Simulation summary

## Rb2HgF4 (I4/mmm), at 2 GPa
DFT (PBEsol) results
direction-averaged hole mass m<sub>h</sub> (harmonic mean): 0.790 m_0

## SmFe9Cd2 (P4/mbm)
DFT (PBE) results
average volume per atom: 14.9 Å^3/atom

## CaTiAsI (Pmm2)
DFT (PBEsol) results
lattice constant a: 4.362 Å
unit-cell parameter b: 4.916 Å
c-axis length: 5.698 Å
ρ: 3.938 g/cc
average nearest-neighbour interatomic distance: 2.646 Å

## Sc3TaO7 (C2221)
MACE-MPA-0+D3(BJ) (machine-learned potential) results
formation energy per atom: -3.49 eV atom⁻¹

## SnSi<sub>4</sub>C<sub>5</sub> (R3m)
PET-MAD-S 1.6 (machine-learned potential) results
formation energy per atom: -0.01 eV atom⁻¹

## MgTe (Fm-3m)
PET-OMat-S (machine-learned potential) results
average volume per atom: 26.6 Å^3/atom
lab value: MgTe (P63mc): volume = 32.42 Å³/atom (diffraction)

## GeTaCSn (P3m1)
DFT (PBEsol) results
density of states within about 0.2 eV of the Fermi energy: 0.647 states/eV per atom

## Ti<sub>4</sub>Al<sub>2</sub>CN (P-3m1), at 2.5 GPa
PET-OMat-S (machine-learned potential) results
average volume per atom: 13.4 Å^3/atom